DFT results

Within HSE, neutral interstitial H in RhCuF$_{6}$ (space group R$\bar{3}$, #148) (32 atoms per supercell) (remark: doubtful) is found to have a calculated maximum gap around the Fermi energy of 1.673 eV.
Pb at the Sr position in Ag$_{2}$SrBaTe$_{2}$F$_{2}$ (space group P4mm, #99) (1 of 4 replaced) was studied in GGA-PBEsol, where its calculated maximum gap around the Fermi energy equals 1.310 eV and its calculated energy of the lowest unoccupied state relative to the highest occupied state equals 1.310 eV.
Ni substituting for Ta in ferroelectric LiTaO3 (space group R3c) (1 in 8) was studied in HSE (remark: doubtful), where its calculated maximum gap around the Fermi energy equals 1.308 eV. Measurements on undoped LiTaO3 (R3c) find a band gap of 4.71 eV (UV absorption edge).
Within HSEsol, a neutral vacancy on the N sublattice (next to 2 In, 3 Sc and 1 Y) in InSc$_{2}$YN$_{4}$ (space group P2/m, #10) (32 atoms per supercell) is found to have a calculated maximum gap around the Fermi energy of 1.091 eV and a calculated energy of the lowest unoccupied state relative to the highest occupied state of 0.000 eV.
Within HSEsol, In$_{2}$YRbCl$_{6}$ (space group R3, #146) is found to have a calculated maximum gap around the Fermi energy of 4.256 eV and a calculated energy of the lowest unoccupied state relative to the highest occupied state of 4.256 eV.
Within GW (G₀W₀@r²SCAN), Hf$_{2}$PbSrO$_{6}$ (space group Amm2, #38) is found to have a calculated maximum gap around the Fermi energy of 4.742 eV and a calculated energy of the lowest unoccupied state relative to the highest occupied state of 4.742 eV.
Neutral interstitial H in GeSiO$_{4}$ (space group I4$_{1}$md, #109) (48 atoms per supercell) was studied in r²SCAN+rVV10 (remark: doubtful: the cell isn't fully relaxed), where its calculated maximum gap around the Fermi energy equals 4.050 eV and its calculated energy of the lowest unoccupied state relative to the highest occupied state equals 0.000 eV.
A neutral Mg interstitial in MgInF5 (space group C2/c) (28-atom cell) was studied in DD-RSH-CAM, where its calculated maximum gap around the Fermi energy equals 6.255 eV and its calculated energy of the lowest unoccupied state relative to the highest occupied state equals 6.255 eV.
A neutral Cs interstitial in CsMnBiCl6 (space group P312) (27-atom cell) was studied in GGA-PBEsol, where its calculated maximum gap around the Fermi energy equals 1.512 eV and its calculated energy of the lowest unoccupied state relative to the highest occupied state equals 0.546 eV.
Ag at the Sn position in SnCaBa$_{2}$Se$_{4}$ (space group P2/m, #10) (1 of 4 replaced) was studied in GGA-PBEsol, where its calculated maximum gap around the Fermi energy equals 1.335 eV and its calculated energy of the lowest unoccupied state relative to the highest occupied state equals 0.000 eV.
Ga at the Zn position (site 2 of 3) in Zn$_{2}$SiO$_{4}$-V (space group Imma, #74) (1 of 8 replaced) was studied in HSE, where its calculated maximum gap around the Fermi energy equals 3.603 eV and its calculated energy of the lowest unoccupied state relative to the highest occupied state equals 0.000 eV. In experiments on undoped Zn2SiO4 (willemite, R-3), the band gap is 5.4 eV.
Within HSE, I at the S position (site 1 of 5) in SnPb$_{2}$Mg$_{2}$S$_{5}$ (space group R3m, #160) (1 of 15 replaced) is found to have a calculated maximum gap around the Fermi energy of 0.362 eV and a calculated energy of the lowest unoccupied state relative to the highest occupied state of 0.000 eV.
The neutral Zn self-interstitial in Zn$_{2}$CdMgSe$_{4}$ (space group P3m1, #156) (32 atoms per supercell) was studied in HSE, where its calculated maximum gap around the Fermi energy equals 0.733 eV and its calculated energy of the lowest unoccupied state relative to the highest occupied state equals 0.733 eV.
Ag substituting for Si in Ba3SiO5 (space group I4/mcm) (1 in 4) was studied in GGA-PBEsol, where its calculated maximum gap around the Fermi energy equals 2.761 eV and its calculated energy of the lowest unoccupied state relative to the highest occupied state equals 0.000 eV.
Neutral interstitial H in PtNiLa$_{2}$O$_{6}$ (space group C2/m, #12) (30 atoms per supercell) was studied in HSEsol (remark: not the ground state), where its calculated maximum gap around the Fermi energy equals 1.960 eV, its calculated energy of the lowest unoccupied state relative to the highest occupied state equals 1.960 eV, its net spin magnetic moment per cell equals 5 Bohr magnetons and its largest single-site spin moment (m$_{max}$) equals 1.700 Bohr magnetons.
A neutral vacancy on the Tl sublattice in InTlK$_{2}$O$_{4}$ (space group P2/m, #10) (32 atoms per supercell) was studied in HSE, where its calculated maximum gap around the Fermi energy equals 1.732 eV, its calculated energy of the lowest unoccupied state relative to the highest occupied state equals 0.180 eV, its net spin magnetic moment per cell equals 3 Bohr magnetons and its largest single-site spin moment (m$_{max}$) equals 0.798 Bohr magnetons.
Within DFT-LDA, ZnCd$_{3}$Se$_{4}$ (space group Amm2, #38) is found to have a calculated maximum gap around the Fermi energy of 0.438 eV and a calculated energy of the lowest unoccupied state relative to the highest occupied state of 0.438 eV.
Within HISS, the neutral O self-interstitial in Nb$_{2}$BiCsO$_{7}$ (space group Pmc2$_{1}$, #26) (44 atoms per supercell) is found to have a calculated maximum gap around the Fermi energy of 4.546 eV and a calculated energy of the lowest unoccupied state relative to the highest occupied state of 4.546 eV.
Within B3LYP, Rb2KYF6 (space group P21/c) is found to have a calculated maximum gap around the Fermi energy of 8.890 eV and a calculated energy of the lowest unoccupied state relative to the highest occupied state of 8.890 eV.
PtCa$_{6}$O$_{8}$ (space group Fm$\bar{3}$m, #225) was studied in vdW-DF2, where its calculated maximum gap around the Fermi energy equals 1.927 eV and its calculated energy of the lowest unoccupied state relative to the highest occupied state equals 1.927 eV.
InSc$_{3}$Y$_{2}$N$_{6}$ (space group Pmmm, #47) was studied in HSE, where its calculated maximum gap around the Fermi energy equals 1.460 eV and its calculated energy of the lowest unoccupied state relative to the highest occupied state equals 1.460 eV.
Li2MnI5 (space group Cm) was studied in HSE, where its calculated maximum gap around the Fermi energy equals 1.846 eV, its calculated energy of the lowest unoccupied state relative to the highest occupied state equals 0.400 eV and its largest single-site spin moment (m$_{max}$) equals 4.253 Bohr magnetons.
Rh at the Zn position in spinel Ga$_{2}$ZnO$_{4}$ (12.5% Rh substitution) was studied in GGA-PBEsol (remark: doubtful), where its calculated maximum gap around the Fermi energy equals 0.852 eV.
Within HSE, In2Ga4PAs5 (space group P3m1) is found to have a calculated maximum gap around the Fermi energy of 0.794 eV and a calculated energy of the lowest unoccupied state relative to the highest occupied state of 0.794 eV.
Se at the Mg position in MgCN$_{2}$ (space group R$\bar{3}$m, #166) (6.25% Se substitution) was studied in TPSSh, where its calculated maximum gap around the Fermi energy equals 2.969 eV and its calculated energy of the lowest unoccupied state relative to the highest occupied state equals 2.969 eV.
Within HSE, I substituting for Cl in Cs2AgAuCl2Br4 (space group I4/mmm) (1 in 8) is found to have a calculated maximum gap around the Fermi energy of 1.695 eV and a calculated energy of the lowest unoccupied state relative to the highest occupied state of 1.146 eV.
Within r²SCAN, As at the S position (site 5 of 5) in ZnCd$_{2}$Mg$_{2}$S$_{5}$ (space group Imm2, #44) (1 of 15 replaced) is found to have a calculated maximum gap around the Fermi energy of 1.369 eV and a calculated energy of the lowest unoccupied state relative to the highest occupied state of 0.463 eV.
Within GW (G₀W₀@r²SCAN), a neutral vacancy on the Te sublattice (next to 4 Zn) in Zn$_{2}$MgTe$_{3}$ (space group I$\bar{4}$m2, #119) (30 atoms per supercell) is found to have a calculated maximum gap around the Fermi energy of 2.766 eV and a calculated energy of the lowest unoccupied state relative to the highest occupied state of 2.766 eV.
Within r²SCAN+D3(BJ)-ATM, Hf at the vanadium position in cubic V$_{2}$ZrO$_{7}$ (space group Pa$\bar{3}$, #205) (1 of 8 replaced) is found to have a calculated maximum gap around the Fermi energy of 2.802 eV and a calculated energy of the lowest unoccupied state relative to the highest occupied state of 0.000 eV. Measurements on undoped V2ZrO7 (Pa-3) find an optical gap of 2.05 eV (ceramic, 298 K, UV-vis absorption).
Within HSE, neutral antisite Sb on the P sublattice (next to 2 Al and 2 Ga) in AlGa$_{3}$P$_{2}$Sb$_{2}$ (space group Pmm2, #25) (32 atoms per supercell) is found to have a calculated maximum gap around the Fermi energy of 0.995 eV and a calculated energy of the lowest unoccupied state relative to the highest occupied state of 0.995 eV.
Neutral antisite P on the I sublattice in Ba$_{2}$PI (space group R$\bar{3}$m, #166) (28 atoms per supercell) was studied in TM, where its calculated maximum gap around the Fermi energy equals 1.130 eV and its calculated energy of the lowest unoccupied state relative to the highest occupied state equals 0.050 eV.
O at the N position (site 2 of 4) in AlSc$_{7}$N$_{8}$ (space group R$\bar{3}$m, #166) (12.5% O substitution) was studied in HSE, where its calculated maximum gap around the Fermi energy equals 0.947 eV and its calculated energy of the lowest unoccupied state relative to the highest occupied state equals 0.000 eV.